First-principles data

Within r²SCAN, Pd3Au2Sn (space group P2/m) is found to have an average volume per atom of 16.6 Å3/atom.
Within PET-OMAD-S (machine-learned potential), Pd7Zn (space group I4/mmm) is found to have an E_form of -0.17 eV per atom.
BiSb3S4O4 (space group Amm2) was studied in r²SCAN, where its average distance between Sb and its 4 nearest neighbours equals 2.250 angstrom.
Within SevenNet-l3i5 (machine-learned potential), Ge4Se2STe (space group Cmmm) (remark: without LO-TO splitting) is found to have a highest phonon wavenumber at q = 0 (without LO–TO splitting) of 182 cm⁻¹.
Within LDA, AgZnSH (space group R-3m) is found to have a harmonic mean of the directional hole effective masses of 0.507 mₑ.
Mo6IrCu (space group P4/mmm) was studied in GGA-PBEsol, where its B0 equals 273 GPa.
Within HSEsol, CuAu-ordered CuInS2 is found to have an average volume per atom of 20.8 Å3/atom. Experiment gives CuInS2 (I-42d) a volume of 21.22 Å³/atom (diffraction).
Within HSE06, KH2PO3S (space group Cm) is found to have an average volume per atom of 14.8 Å3/atom. In the lab, it shows a volume of 14.40 Å³/atom (293 K, diffraction).
Within HISS, TaTiWMo (space group F-43m) is found to have an average DOS within approximately ±0.2 eV of the Fermi level of 1.020 states/eV per atom and an average vF of 6.087 10⁵ m/s.
In4AlN5 (space group R3m) was studied in HSE06, where its computed minimum direct band gap equals 0.959 eV.
Hf4GaP (space group I422) was studied in SevenNet-0 (machine-learned potential), where its VRH shear modulus G equals 45.36 GPa, its Young's modulus E in the Hill approximation equals 123.2 GPa, its C11 equals 212.9 GPa, its C12 equals 109.8 GPa, its C13 equals 125.4 GPa and its C33 equals 162.5 GPa.
MgNbVO2F8 (space group Cm) (+3.6% uniaxial strain along [100]) was studied in MACE-MPA-0+D3(BJ) (machine-learned potential), where its average volume per atom equals 17.0 Å3/atom.
Ti3Ir2NiAl3 (space group P-62m) was studied in r²SCAN, where its average volume per atom equals 14.7 Å3/atom.
Ga8PAs5Sb2 (space group R3m) was studied in GGA-PBEsol, where its C44 equals 34.71 GPa, its Poisson's ratio (Hill) equals 0.254, its Vickers hardness (empirical model) equals 5.707 GPa, its longitudinal wave speed cL in a polycrystal equals 4.666 km s⁻¹, its speed of sound (shear waves, polycrystal) equals 2.678 km s⁻¹ and its Debye temperature from elastic constants equals 308.0 K.
Within HISS, Ge2Pb5C (space group Pmm2) (remark: doubtful: it relaxed to a cell whose proportions differ from the given one's by over 8%; without LO-TO splitting) is found to have a highest phonon wavenumber at q = 0 (without LO–TO splitting) of 716 cm⁻¹.
Within LDA, Ti6PdAu (space group Pm-3) is found to have an E_form of -0.42 eV per atom.